DFT results

Formula; Symmetry; Case; Method; Remark; Result; experimental value
Sr2AuP; R-3m; -; PBEsol; -; softest optical mode frequency at q = 0 (negative if unstable) 66.54 cm⁻¹; -
Ba4SnP; P4/mmm, tetragonal; on the lattice of Sr4SnP; r2SCAN; -; "mean density of states in a window of roughly ±0.2 eV centred on E_F 0.634 states/eV per atom; polarization-averaged intraband plasma energy 2.140 eV; intraband plasma energy for polarisation parallel to the basal plane 2.087 eV; ω_p ∥ c 2.244 eV; direction-averaged ρλ 34.72 10⁻¹⁶ Ω m²; in-plane ρλ product 35.61 10⁻¹⁶ Ω m²"; -
Ti5MoCo4; P4/mmm; -0.75% biaxial strain in the (110) plane; LDA; -; mean density of states in a window of roughly ±0.2 eV centred on E_F 1.011 states/eV per atom; -
SrCu2SiS3Se; P1, triclinic; -; PBEsol; -; cell volume per atom 20.5 Å³/atom; -
Pt3TeS5; Cm, monoclinic; -1.5% uniaxial strain along [010]; r2SCAN+D3(BJ); -; cell volume per atom 19.9 Å³/atom; -
Be5Sc; P6/mmm; -; PBEsol; -; "mean density of states in a window of roughly ±0.2 eV centred on E_F 0.281 states/eV per atom; polarization-averaged intraband plasma energy 5.120 eV; intraband plasma energy for polarisation parallel to the basal plane 5.060 eV; ω_p ∥ c 5.238 eV; direction-averaged ρλ 11.77 10⁻¹⁶ Ω m²; in-plane ρλ product 11.79 10⁻¹⁶ Ω m²"; -
InAl3P2SbAs; Cm, monoclinic; -; PET-OMAD-S (machine-learned potential); -; cell volume per atom 24.2 Å³/atom; -
LiSbS; P21/m, monoclinic; -; vdW-DF3-opt2; -; "isotropic shear modulus μ (Hill approximation) 19.69 GPa; isotropic Young's modulus in the Voigt–Reuss–Hill (VRH) scheme 48.68 GPa; polycrystalline Poisson's ratio ν (Hill average) 0.236; polycrystalline longitudinal sound velocity 3.844 km/s; polycrystalline transverse sound velocity 2.259 km/s; Debye temperature from elastic constants 261.9 K"; -
TiAuZn2; F-43m, cubic; -; PBEsol; -; cell volume per atom 15.1 Å³/atom; -
Sn2GeSiO8; C2/m; -; SevenNet-0+D3(BJ) (machine-learned potential); -; "isotropic shear modulus μ (Hill approximation) 109.6 GPa; isotropic Young's modulus in the Voigt–Reuss–Hill (VRH) scheme 283.5 GPa; polycrystalline Poisson's ratio ν (Hill average) 0.293; polycrystalline longitudinal sound velocity 7.819 km/s; polycrystalline transverse sound velocity 4.229 km/s; Debye temperature from elastic constants 641.2 K"; -
Mg2Cd2Hg2TeS5; C2, monoclinic; -1.5% uniaxial strain along [010]; HSE06; -; "lattice parameter a 6.004 Å; cell parameter along the b axis 17.39 Å; unit-cell parameter c 6.003 Å; ρ_calc 5.101 g/cm³; average nearest-neighbor distance ⟨d_NN⟩ 2.530 Å; distance from cadmium to the closest atom in its first coordination shell 2.528 Å"; -
GeSbSe3; R-3, rhombohedral; +1% uniaxial strain along [1-100], other dimensions held; r2SCAN+D3(BJ); -; "E_strain 0.655 meV per atom; uniaxial stress (tension positive) 0.777 GPa"; -
IrCrO4; Cmmm, orthorhombic; -; HSE06; doubtful; maximum site-projected spin moment 2.649 μB; -
wurtzite zinc selenide; -; +1% uniaxial strain along [11-20], other dimensions held; PBEsol+U; without LO-TO splitting; highest-frequency Γ mode without LO–TO splitting 211 cm⁻¹; unstrained ZnSe (zinc blende, F-43m): highest zone-centre phonon 205 cm⁻¹ (powder, 300 K, Raman scattering)
C15 TaCr2; -; -; LDA+SOC; -; mean density of states in a window of roughly ±0.2 eV centred on E_F 1.065 states/eV per atom; -
B32 lithium aluminide; -; +2.25% biaxial strain in the (110) plane; r2SCAN; -; "mean density of states in a window of roughly ±0.2 eV centred on E_F 0.155 states/eV per atom; ⟨v_F⟩ 5.466 10⁵ m/s; polarization-averaged intraband plasma energy 2.671 eV; E_strain 6.195 meV per atom; mean in-plane stress σ_∥ (positive = tensile) 2.671 GPa"; -